Within r2SCAN+U+rVV10, RbBaMoSCl₄ [C2/m, #12] is found to have a largest local moment of 2.01 μ_B, a magnetization of 0.00 T and a ferromagnetic stabilization energy relative to the lowest competing magnetic order of -113.6 meV per magnetic atom.

Within r2SCAN, Fe₂AlB₂ [P4/mbm, #127] is found to have a largest local moment of 1.56 μ_B, a magnetization of 0.79 T and an absolute spin polarisation at the Fermi level of 85 %. When Fe2AlB2 (Cmmm) is measured, the ordered moment is 1.19 μB (powder, for Fe, 2 K, saturation magnetization per Fe atom). When FeAl0.5B (alloy, Cmmm) is measured, the saturation moment per atom is 0.476 μB (2 K, SQUID saturation magnetization).

Within r2SCAN, BaLaZnOsO₆ [R3, #146] is found to have a largest local moment of 1.32 μ_B, a magnetization of 0.00 T and a ferromagnetic stabilization energy relative to the lowest competing magnetic order of -27 meV per magnetic atom.

Within r2SCAN+U, Na3FeF6 [P21/c] (remark: the magnetic order is undecided) is found to have a largest local moment of 4.09 μ_B, a magnetization of 0.00 T and a ferromagnetic stabilization energy relative to the lowest competing magnetic order of 0.0 meV per magnetic atom.

BaRu₂O₇ [C2, #5] was studied in r2SCAN, where its largest local moment equals 0.60 μ_B, its magnetization equals 0.00 T and its ferromagnetic stabilization energy relative to the lowest competing magnetic order equals -18.2 meV per magnetic atom.

NaEuCl₃ [Cmcm, #63] was studied in r2SCAN+rVV10 (remark: the magnetic order is undecided), where its largest local moment equals 6.87 μ_B, its magnetization equals 0.67 T and its ferromagnetic stabilization energy relative to the lowest competing magnetic order equals 0.0 meV per magnetic atom.

MnVSiO₅ [Cc, #9] was studied in r2SCAN+U, where its largest local moment equals 4.12 μ_B, its magnetization equals 0.00 T and its ferromagnetic stabilization energy relative to the lowest competing magnetic order equals -40 meV per magnetic atom.

CrVO₃ [P2/c, #13] was studied in r2SCAN+U, where its largest local moment equals 2.40 μ_B, its magnetization equals 0.00 T and its ferromagnetic stabilization energy relative to the lowest competing magnetic order equals -21 meV per magnetic atom.

Within r2SCAN+rVV10, alpha-Fe₂O₃ [R3̄c, #167] is found to have a largest local moment of 3.69 μ_B, a magnetization of 0.00 T and a ferromagnetic stabilization energy relative to the lowest competing magnetic order of -408 meV per magnetic atom. Experimentally, it has an ordered moment of 4.9 μB (α, for Fe, 4.2 K) and a saturation magnetisation of 0.00314 T (hematite, weak moment from spin canting).

Within r2SCAN, Sc₂Zr₃Sb₃ [P6₃/mcm, #193] is found to have a largest local moment of 0.33 μ_B, a magnetization of 0.10 T, an absolute spin polarisation at the Fermi level of 28 % and a ferromagnetic stabilization energy relative to the lowest competing magnetic order of 1 meV per magnetic atom.

FeCl2 [P42/nmc] was studied in r2SCAN+U+rVV10, where its largest local moment equals 3.50 μ_B, its magnetization equals 0.00 T and its ferromagnetic stabilization energy relative to the lowest competing magnetic order equals -23 meV per magnetic atom. As measured, FeCl2 (R-3m) has an ordered moment of 4.2 μB (for Fe, 4.2 K). As measured, FeCl2 (phase not stated) has a saturation magnetisation of 0.758 T (single crystal, along c, 1.3 K, field-induced saturation of a metamagnet).

CeUNi₂Al [Cmmm, #65] was studied in r2SCAN (remark: the magnetic order is undecided), where its largest local moment equals 1.89 μ_B, its magnetization equals 0.29 T, its absolute spin polarisation at the Fermi level equals 2 % and its ferromagnetic stabilization energy relative to the lowest competing magnetic order equals 0.4 meV per magnetic atom.

GdRh [Pm3̄m, #221] was studied in r2SCAN, where its largest local moment equals 7.08 μ_B, its magnetization equals 1.98 T and its absolute spin polarisation at the Fermi level equals 1 %. Experiment gives GdRh (phase not stated) a saturation moment per atom of 3.3 μB (4.2 K).

MnPdGa [P63/mmc] was studied in r2SCAN, where its largest local moment equals 4.02 μ_B, its magnetization equals 1.05 T and its absolute spin polarisation at the Fermi level equals 1 %.

MgVO₃ [Cc, #9] was studied in r2SCAN+U, where its largest local moment equals 0.77 μ_B, its magnetization equals 0.24 T and its ferromagnetic stabilization energy relative to the lowest competing magnetic order equals 7 meV per magnetic atom.

RbVWBr₆ [P6̄m2, #187] was studied in r2SCAN+U+rVV10, where its largest local moment equals 2.51 μ_B, its magnetization equals 0.00 T and its ferromagnetic stabilization energy relative to the lowest competing magnetic order equals -138 meV per magnetic atom.

Within r2SCAN+U, LiFeMo₂O₈ [C2/m, #12] is found to have a largest local moment of 4.02 μ_B, a magnetization of 0.00 T and a ferromagnetic stabilization energy relative to the lowest competing magnetic order of -4 meV per magnetic atom. Experimentally, LiFeMo2O8 (P-1) has an ordered moment of 4.23 μB (for Fe, 1.5 K, neutron powder diffraction).

Within r2SCAN+U, MnScO3 [P63cm] is found to have a largest local moment of 3.24 μ_B, a magnetization of 0.28 T and a ferromagnetic stabilization energy relative to the lowest competing magnetic order of -61 meV per magnetic atom. When it is measured, the ordered moment is 4 μB (hexagonal, for Mn, 4.2 K, approximate).

Within PBEsol, Li₂MnS₂ [I2₁2₁2₁, #24] is found to have a largest local moment of 3.74 μ_B, a magnetization of 0.00 T and a ferromagnetic stabilization energy relative to the lowest competing magnetic order of -265 meV per magnetic atom.

MnNH [P4/nmm] was studied in r2SCAN+rVV10, where its largest local moment equals 3.55 μ_B, its magnetization equals 0.00 T and its ferromagnetic stabilization energy relative to the lowest competing magnetic order equals -666.5 meV per magnetic atom.

NiMn2OsO6 [P21/c] was studied in r2SCAN+U, where its largest local moment equals 4.09 μ_B, its magnetization equals 1.12 T, its absolute spin polarisation at the Fermi level equals 82 % and its ferromagnetic stabilization energy relative to the lowest competing magnetic order equals 7 meV per magnetic atom.

Within r2SCAN, Li₃BaCd [Fmm2, #42] is found to have a largest local moment of 0.05 μ_B, a magnetization of 0.02 T and an absolute spin polarisation at the Fermi level of 23 %.

Sr2CoO3F [I4mm] was studied in r2SCAN+rVV10, where its largest local moment equals 2.55 μ_B, its magnetization equals 0.00 T and its ferromagnetic stabilization energy relative to the lowest competing magnetic order equals -125 meV per magnetic atom. In the lab, Sr2CoO3F (alloy, I4/mmm) shows an ordered moment of 3.18 μB (for Co, 3 K, neutron powder diffraction).

Within r2SCAN, AuRuF₆ [P1̄, #2] is found to have a largest local moment of 1.18 μ_B, a magnetization of 0.00 T and a ferromagnetic stabilization energy relative to the lowest competing magnetic order of -12 meV per magnetic atom.